Experiment gives unstrained SnSe2 (P-3m1) a = 3.81, c = 6.14 Å (single crystal). Experiment gives unstrained SnSe2 (trigonal, P-3m1) a density of 6.01 g/cm³. According to HSE06+D3, 1T-SnSe2 in P-3m1 (+0.75% biaxial strain in the (10-10) plane) has a unit-cell parameter c of 6.469 Å, a D_calc of 5.611 g cm⁻³, a nearest-neighbor distance averaged over all atoms of 2.695 Å, a shortest bond length from Sn to its first coordination sphere of 2.695 Å, a largest Sn–ligand distance in the first coordination shell of 2.707 Å and a strain component in the direction normal to (10-10) of -0.228 %.
According to r2SCAN, Ba3Ni2O6 in I4/mmm (-2.4% biaxial strain in the (100) plane) has a unit-cell parameter c of 21.06 Å, a D_calc of 6.474 g cm⁻³, a nearest-neighbor distance averaged over all atoms of 2.130 Å, a shortest bond length from Ba to its first coordination sphere of 2.642 Å, a largest Ba–ligand distance in the first coordination shell of 2.827 Å and a strain component in the direction normal to (100) of 2.486 %.
At the r2SCAN level, Sr2PtAuGa12 in I4/mmm, no. 139 (under biaxial strain of +3% in the (100) plane) shows a unit-cell parameter c of 16.60 Å, a D_calc of 7.147 g cm⁻³, a nearest-neighbor distance averaged over all atoms of 2.672 Å, a shortest bond length from Au to its first coordination sphere of 2.687 Å, a largest Au–ligand distance in the first coordination shell of 2.687 Å and a strain component in the direction normal to (100) of -2.636 %.
In the lab, MnRe2O8 (P-3m1) shows a = 5.869, c = 6.076 Å (trigonal). At the r2SCAN+rVV10 level, MnRe2O8 in P-3m1, no. 164 (remark: not the ground state; doubtful) shows a unit-cell parameter c of 5.914 Å.
Measurements on unstrained CuGaTe2 (chalcopyrite, I-42d) find a = 6.013, c = 11.93 Å (298 K) and a density of 5.99 g/cm³. According to HSE06, chalcopyrite CuGaTe2 in I-42d, no. 122 (uniaxially strained by +3% along [100]) has a unit-cell parameter c of 11.91 Å, a D_calc of 5.777 g cm⁻³, a nearest-neighbor distance averaged over all atoms of 2.618 Å, a shortest bond length from Te to its first coordination sphere of 2.607 Å, a largest Te–ligand distance in the first coordination shell of 2.650 Å and a mean ε_trans of -0.985 %.
According to r2SCAN, Ti4VIn3 in I4/mmm, no. 139 (uniaxially strained by +3% along [100]) has a unit-cell parameter c of 13.19 Å, a D_calc of 6.751 g cm⁻³, a nearest-neighbor distance averaged over all atoms of 2.803 Å, a shortest bond length from Ti to its first coordination sphere of 2.781 Å, a largest Ti–ligand distance in the first coordination shell of 3.308 Å and a mean ε_trans of -0.999 %.
According to PBEsol, BaCo2Si in P6_3/mmc, no. 194 (under biaxial strain of -2.4% in the (0001) plane) (remark: doubtful) has a unit-cell parameter c of 11.15 Å and a strain component in the direction normal to (0001) of 1.101 %.
According to PBEsol, ordered GaAs0.5Sb0.5 in R3m, no. 160 (under biaxial strain of +1% in the (10-10) plane) has a unit-cell parameter c of 41.24 Å, a D_calc of 5.377 g cm⁻³, a nearest-neighbor distance averaged over all atoms of 2.525 Å, a shortest bond length from Ga to its first coordination sphere of 2.463 Å, a largest Ga–ligand distance in the first coordination shell of 2.670 Å and a strain component in the direction normal to (10-10) of -0.641 %.
According to r2SCAN, B5P2Bi2Sb in R3m (-2.4% biaxial strain in the (11-20) plane) has a unit-cell parameter c of 43.07 Å, a D_calc of 6.905 g cm⁻³, a nearest-neighbor distance averaged over all atoms of 2.058 Å, a shortest bond length from Bi to its first coordination sphere of 2.232 Å, a largest Bi–ligand distance in the first coordination shell of 2.335 Å and a strain component in the direction normal to (11-20) of 1.044 %.
At the r2SCAN level, Au4Ge in I-42m, no. 121 (remark: doubtful) shows a unit-cell parameter c of 5.510 Å.
At the r2SCAN level, RuCoAg2Al6 in P3m1, no. 156 (under biaxial strain of -1.2% in the (10-10) plane) shows a unit-cell parameter c of 10.24 Å, a D_calc of 5.728 g cm⁻³, a nearest-neighbor distance averaged over all atoms of 2.477 Å, a shortest bond length from Al to its first coordination sphere of 2.427 Å, a largest Al–ligand distance in the first coordination shell of 2.845 Å and a strain component in the direction normal to (10-10) of 0.886 %.
According to r2SCAN, Y2Ni4AlGe3 in P-4m2, no. 115 (uniaxially strained by +3% along [100]) has a unit-cell parameter c of 9.681 Å, a D_calc of 6.847 g cm⁻³, a nearest-neighbor distance averaged over all atoms of 2.495 Å, a shortest bond length from Y to its first coordination sphere of 3.083 Å, a largest Y–ligand distance in the first coordination shell of 3.220 Å and a mean ε_trans of -0.844 %.
Experimentally, unstrained AuCu (tetra-auricupride, P4/mmm) has a density of 15.03 g/cm³. Experimentally, unstrained AuCu (P4/mmm) has a = 2.8, c = 3.67 Å (diffraction). At the r2SCAN level, L10 AuCu in P4/mmm, no. 123 (under biaxial strain of -4.5% in the (100) plane) shows a unit-cell parameter c of 3.397 Å, a D_calc of 15.01 g cm⁻³, a nearest-neighbor distance averaged over all atoms of 2.677 Å, a shortest bond length from Au to its first coordination sphere of 2.677 Å, a largest Au–ligand distance in the first coordination shell of 3.109 Å and a strain component in the direction normal to (100) of 8.761 %.
According to r2SCAN+D3(BJ), CFN in Imm2, no. 44 (at 3 gigapascals) has a unit-cell parameter c of 5.122 Å, a D_calc of 1.927 g cm⁻³, a nearest-neighbor distance averaged over all atoms of 1.184 Å, a shortest bond length from N to its first coordination sphere of 1.154 Å, a largest N–ligand distance in the first coordination shell of 1.154 Å and a relative volume change of -18.93 %.
According to r2SCAN, PbIn2SnO6 in R-3 (remark: doubtful: two programs disagree under PBEsol) has a unit-cell parameter c of 17.72 Å.
According to PBEsol, CoMn in P3m1, no. 156 (under biaxial strain of +2.4% in the (10-10) plane) has a unit-cell parameter c of 8.072 Å, a D_calc of 8.996 g cm⁻³, a nearest-neighbor distance averaged over all atoms of 2.419 Å, a shortest bond length from Mn to its first coordination sphere of 2.409 Å, a largest Mn–ligand distance in the first coordination shell of 2.502 Å and a strain component in the direction normal to (10-10) of -1.638 %.
According to r2SCAN, Sc2CoAl4Ge2 in I4/mmm, no. 139 (under biaxial strain of -1.2% in the (100) plane) has a unit-cell parameter c of 18.55 Å, a D_calc of 4.499 g cm⁻³, a nearest-neighbor distance averaged over all atoms of 2.523 Å, a shortest bond length from Ge to its first coordination sphere of 2.716 Å, a largest Ge–ligand distance in the first coordination shell of 2.842 Å and a strain component in the direction normal to (100) of 0.556 %.
Experimentally, unstrained Al2Cu (I4/mcm) has a density of 4.35 g/cm³. Experimentally, unstrained Al2Cu (θ (tetragonal), I4/mcm) has a = 6.066, c = 4.874 Å. At the r2SCAN level, theta-Al2Cu in I4/mcm (+1.2% biaxial strain in the (100) plane) shows a unit-cell parameter c of 4.871 Å, a D_calc of 4.452 g cm⁻³, a nearest-neighbor distance averaged over all atoms of 2.518 Å, a shortest bond length from Cu to its first coordination sphere of 2.435 Å, a largest Cu–ligand distance in the first coordination shell of 2.565 Å and a strain component in the direction normal to (100) of -0.931 %.
At the r2SCAN level, Nb2NiAl3 in P63/mmc (+2.4% biaxial strain in the (10-10) plane) shows a unit-cell parameter c of 7.974 Å, a D_calc of 5.896 g cm⁻³, a nearest-neighbor distance averaged over all atoms of 2.617 Å, a shortest bond length from Ni to its first coordination sphere of 2.475 Å, a largest Ni–ligand distance in the first coordination shell of 2.499 Å and a strain component in the direction normal to (10-10) of -1.215 %.
At the r2SCAN+D3(BJ) level, ZrN2O6F2 in P-3m1, no. 164 (remark: doubtful) shows a unit-cell parameter c of 5.708 Å.
According to r2SCAN, Sr2TaO4 in I4/mmm, no. 139 (uniaxially strained by +3% along [100]) has a unit-cell parameter c of 12.56 Å, a D_calc of 6.688 g cm⁻³, a nearest-neighbor distance averaged over all atoms of 2.142 Å, a shortest bond length from O to its first coordination sphere of 2.004 Å, a largest O–ligand distance in the first coordination shell of 2.072 Å and a mean ε_trans of -0.565 %.
In the lab, ZnGeO3 (ilmenite type, high-pressure phase, R-3) shows a = 4.957, c = 13.86 Å. According to r2SCAN, ilmenite-type ZnGeO3 (under biaxial strain of -0.75% in the (11-20) plane) has a unit-cell parameter c of 13.76 Å, a D_calc of 6.293 g cm⁻³, a nearest-neighbor distance averaged over all atoms of 1.893 Å, a shortest bond length from O to its first coordination sphere of 1.866 Å, a largest O–ligand distance in the first coordination shell of 1.997 Å and a strain component in the direction normal to (11-20) of 0.546 %.
At the PBEsol level, KSmSe2 in R-3m, no. 166 (uniaxially strained by +2% along [11-20]) shows a unit-cell parameter c of 22.34 Å, a D_calc of 4.837 g cm⁻³, a nearest-neighbor distance averaged over all atoms of 3.006 Å, a shortest bond length from K to its first coordination sphere of 3.300 Å, a largest K–ligand distance in the first coordination shell of 3.315 Å and a mean ε_trans of -0.621 %.
At the HSE06+D3 level, N in R-3c, no. 167 (at 0.5 gigapascals) (remark: doubtful: two programs disagree under rev-vdW-DF2) shows a unit-cell parameter c of 12.60 Å and a relative volume change of -9.038 %.